First-principles data

Formula	Symmetry	Case	Method	Computed energy gap [eV]	observed
AsNbP(100)	C2/m	8.0 Å film	PBEsol	0.0	-
orthorhombic chromium vanadate(110)	Cmcm	4.6 Å film	PBE	0.4	CrVO4 (Cmcm): optical gap = 2.62 eV (from a Tauc plot for direct transitions, at room temperature, by optical absorption, on a pressed polycrystalline pellet)
Bi$_2$GeTe$_4$	R$\bar{3}$m	-	HSEsol	0.8	band gap = 0.23 eV
pyrite-type magnesium fluoride	-	-	HSE06@PBE	9.4	MgF2 (P42/mnm): band gap = 12.4 eV (reflectance)
B2 MgSc	Pm-3m	(110) surface, 12.6 Å film	r²SCAN	0.0	-
ZrTiO4	C2/m	-	B3LYP	4.5	ZrTiO4 (alloy, Pbcn): band gap = 3.65 eV (diffuse reflectance at room temperature)
tetragonal hafnia(100)	-	9.0 Å film	HSEsol	4.5	bulk HfO2 (phase not stated): band gap = 5.9 eV
In4AlGaSe6	-	two-dimensional crystal	PBEsol	1.7	-
CaFe$_2$P$_2$(100)	I4/mmm	7.6 Å film	PBEsol	0.0	-
Ag$_2$PdSn(100)	Pmmn	9.4 Å film	PBEsol	0.0	-
Mg$_3$O$_5$Zn$_2$(001)	Immm	7.5 Å film	PBE0@PBE	3.4	-
YLuV2O8	I-4	-	r²SCAN	2.9	-
Al$_3$InN$_4$	Pm$\bar{3}$m	-	r²SCAN	2.7	-
2H-silicon	-	-	PBEsol	0.3	optical gap = 1.2 eV (4H, single crystal)
Bi$_2$HfPt$_2$Sr	R3m	-	r²SCAN+rVV10	0.0	-
CsF$_6$KTl$_2$	F$\bar{4}$3m	-	HSE06@PBE	3.0	-